In3Ga2AlAs6 (indium gallium aluminum arsenide) [C222] / r2SCAN+D3(BJ)-ATM / calculated energy gap: 0.67 eV
4H-ZnS [P63mc], +1.6% uniaxial strain along [0001], other dimensions held / PBEsol / calculated energy gap: 2.01 eV [expt.: unstrained ZnS (4H, P63mc): band gap = 3.85 eV]
L12 NbRu3 / HSE06 / calculated energy gap: 0.00 eV [expt.: NbRu3 (phase not stated): band gap = 0 eV (a metal, no gap)]
Li3NbS3Te [R3m], ε_biax = +2% in the (0001) plane, all other strains zero / r2SCAN / calculated energy gap: 2.53 eV
cubic gallium arsenide, +3.6% axial strain along [111] at fixed cross-section / HSE06 / calculated energy gap: 0.97 eV [expt.: unstrained GaAs (zincblende, F-43m): band gap = 1.42 eV (300 K, spectroscopic ellipsometry)]
β-zirconium molybdate, -2% strain applied along the [100] axis / GW (G0W0 from r2SCAN) / calculated energy gap: 4.61 eV
ordered In0.25Al0.75N [P3m1], under an applied pressure of 8 GPa / HSE03 / calculated energy gap: 2.45 eV
BaCuGaGe2 (barium copper gallium germanide) [I-4m2] / HSEsol / calculated energy gap: 0.00 eV
intermetallic Ca4Zn [I4/mmm] / r2SCAN+SOC / calculated energy gap: 0.00 eV
InAlP2 [P3m1], -1.5% biaxial strain in the (0001) plane / DD-RSH-CAM / calculated energy gap: 2.08 eV [expt.: In0.5Al0.5P (zincblende random alloy, F-43m): smallest direct gap = 2.6 eV (film, low-temperature optical absorption)]
intermetallic CoCuAl [I4mm], -3.6% strain applied along the [110] axis / LDA / calculated energy gap: 0.00 eV
HfSnPtSe6 [R3], at 1.5 GPa / optB88-vdW / calculated energy gap: 0.48 eV